{"formula": "K3SbSe4", "sg": "No. 161", "xc": "r2SCAN meta-GGA", "mean atomic volume [Å3/atom]": 32.7, "experimental value": "volume 31.74 Å³/atom (diffraction)"}
{"formula": "AlFe8", "sg": "No. 148", "xc": "r2SCAN meta-GGA", "mean atomic volume [Å3/atom]": 11.8}
{"formula": "AgRbSe4", "sg": "No. 19", "xc": "r2SCAN+rVV10", "mean atomic volume [Å3/atom]": 28.2, "experimental value": "volume 29.03 Å³/atom (diffraction)"}
{"formula": "CoOs3", "sg": "No. 194", "xc": "r2SCAN meta-GGA", "mean atomic volume [Å3/atom]": 13.1}
{"formula": "CeGeNi", "sg": "No. 194", "xc": "r2SCAN meta-GGA", "mean atomic volume [Å3/atom]": 19.3, "experimental value": "CeGeNi (Pnma): volume 18.83 Å³/atom (diffraction)"}
{"formula": "Pd4Sb3Te5", "sg": "No. 146", "xc": "r2SCAN+rVV10", "mean atomic volume [Å3/atom]": 23.9}
{"formula": "HfO32Sn15", "sg": "No. 69", "xc": "r2SCANh", "mean atomic volume [Å3/atom]": 12.0}
{"formula": "marcasite-type N2Ru", "xc": "DFT (PBEsol)", "mean atomic volume [Å3/atom]": 8.8}